Calculated properties

| Crystal | Space group | System | Method | Remark | Result | measured |
|---|---|---|---|---|---|---|
| digallium tetrachloride | Pnna | (001) surface plane, 4.7 Å slab | HSE06@PBE | - | calculated band gap 5.20 eV | - |
| ordered TiGe0.5Si1.5 | C2221 | Al replacing Ge, 1 out of 4 | SevenNet-l3i5 (machine-learned potential) | - | ΔE_sub -0.06 eV | - |
| ordered Si0.5Ge0.25Sn0.25 | R3m | (11-20) surface plane, 6.1 Å thick hydrogen-passivated film | PBEsol | - | conduction band minimum below the vacuum level 3.39 eV | - |
| pyrochlore lanthanum dititanate | - | Sb replacing Ti, 1 out of 8 | PBEsol | doubtful: the moment doesn't fit the electron count, so bands are partly filled on this k-mesh | calculated largest eigenvalue gap in the neighborhood of the Fermi level 2.639 eV; calculated E_LUMO − E_HOMO 0.000 eV | undoped La2Ti2O7 (monoclinic perovskite, P21): band gap 3.8 eV |
| niobium(IV) selenide | R-3m | two-dimensional (2D) nanosheet, 3-layer slab | PBE+D3(BJ) | - | ⟨dNN⟩ 2.595 Å; distance between the outermost atomic planes 16.06 Å; average layer spacing d_avg 6.338 Å | - |
| cubic dimagnesium stannide | - | (110) surface plane, 9.5 Å slab | PBEsol | - | conduction band minimum below the vacuum level 3.48 eV | - |
| löllingite-type ruthenium diarsenide | - | (100) surface plane, 5.4 Å slab | PBE | - | work function φ 4.64 eV | - |
| BaSrC4N4S4 | C2 | - | SCAN | - | hole effective mass mh* harmonically averaged over directions 1.969 m_0 | - |
| LaCu2In | - | (110) slab, roughly 7 Å in thickness, outermost In sites occupied by Sc | r2SCAN | - | N(E) within ~0.2 eV of EF 0.916 states/eV per atom | - |
| Ti3F6Br5Cl | C2 | - | PET-MAD-S 1.6+D3(BJ) (machine-learned potential) | - | highest zone-center phonon frequency of the computed cell 568.1 1/cm | - |
| ordered NbSe1.25S0.75 | - | two-dimensional (2D) nanosheet | PBE | - | calculated band gap 0.00 eV | - |
| PtNiGe2 | P21/m | (010) surface plane, 7.2 Å slab | PBE+rVV10L | - | work function φ 4.73 eV | - |
| BiSb3Se3Te3 | P1 | neutral Se-on-Sb antisite (next to 3 Se and 3 Te), 30-atom cell, from the pure elements | LDA | - | ΔEf 1.07 eV | - |
| BiSbTe3 | C2/m | two-dimensional (2D) nanosheet, 2-layer slab | PBEsol+D3 | - | IP 4.70 eV | - |
| In3Ga3PAs5 | Pmm2 | - | r2SCAN | - | calculated largest eigenvalue gap in the neighborhood of the Fermi level 0.442 eV; calculated E_LUMO − E_HOMO 0.442 eV | - |
| K2MgCl4 | I4/mmm | (100) surface, 9.8 Å film | SevenNet-0 (machine-learned potential) | - | surface energy σ 0.16 J/m² | - |
| Ga3AsSb2 | Pm | Ti replacing Ga (site 3 of 6), 1 out of 12 | PBEsol | doubtful | ΔE_sub 1.22 eV | - |
| yttrium orthoniobate | P2/c | Ca replacing Y, 1 out of 4 | LDA+U | doubtful: the moment doesn't fit the electron count, so bands are partly filled on this k-mesh | calculated largest eigenvalue gap in the neighborhood of the Fermi level 3.380 eV; calculated E_LUMO − E_HOMO 0.000 eV | undoped YNbO4 (C2/c): band gap 4.4 eV (transmittance) |
| ordered InP0.5Sb0.5 | - | (11-20) slab, thickness ≈ 8 Å, indices referred to the ordered cell, N substituted for the outermost P | PBE | - | ⟨dNN⟩ 2.426 Å; distance between the outermost atomic planes 6.897 Å; distance from a substituted site to the nearest host atom in the film 2.180 Å | - |
| YRu2Si2 | I4/mmm | neutral Ru vacancy, 25-atom cell, from the pure elements | r2SCAN | - | ΔEf 2.63 eV | - |
| Ca2SbBr | P-6m2 | (11-20) surface plane, 5.3 Å slab | AM05 | - | conduction band minimum below the vacuum level 2.16 eV | - |
| Na3LiAl4O8 | C2 | - | PBEsol | - | hole effective mass mh* harmonically averaged over directions 2.486 m_0; VRH shear modulus G 39.94 GPa; VRH Young's modulus 102.9 GPa; highest zone-center phonon frequency of the computed cell 865.1 1/cm; ΔE_mix vs. P41212 LiAlO2 and P41212 NaAlO2 17.30 meV/atom; polycrystalline Poisson's ratio ν (Hill average) 0.289 | - |
| IrPd | R-3m | (11-20) surface plane, 9.5 Å slab | PET-OMat-S (machine-learned potential) | - | surface energy σ 2.09 J/m² | - |
| GeSb2Se2Te2 | - | neutral Sb vacancy (next to 6 Te) in a sheet, 28-atom cell, from the pure elements | PBE | doubtful: it includes the strain energy of another functional's geometry | ΔEf 0.66 eV | - |
| cesium hexachlororhenate(IV) | Fm-3m | Ga replacing Re, 1 out of 4 | vdW-DF2 | - | M_tot per cell 8 μB; maximum local spin moment 1.967 μB | - |
| CsCl-type ruthenium monoaluminide | - | (110) surface plane, 8.4 Å slab | PBEsol | - | N(E) within ~0.2 eV of EF 0.884 states/eV per atom | - |
| Sc3CuAu2Si3 | Amm2 | - | vdW-DF2 | - | N(E) within ~0.4 eV of EF 0.289 states/eV per atom; ΔE_mix vs. P31m ScCuSi and P31m ScAuSi -2.919 meV/atom | - |
| anatase TiO2 | I41/amd | N substituting for O, under +2.4% of biaxial strain in the (001) plane, 1 in 20 | BLYP | doubtful: it includes the strain energy of another functional's geometry | ΔE_sub 4.74 eV | - |
| ScSnSbTe4 | R3m | - | LAK | doubtful: it includes the strain energy of another functional's geometry | formation energy from the elements -0.48 eV atom⁻¹ | - |
| CdZn2Se3 | P3m1 | - | HSE06@PBE | - | calculated band gap 1.89 eV | - |
| CaN2 | I4/mmm | (100) surface, 5.3 Å film | r²SCAN+D4 | - | calculated band gap 0.00 eV | - |
| Ti4CN | Cmmm | (100) surface plane, 3.5 Å slab | PBE | - | N(E) within ~0.2 eV of EF 1.040 states/eV per atom | - |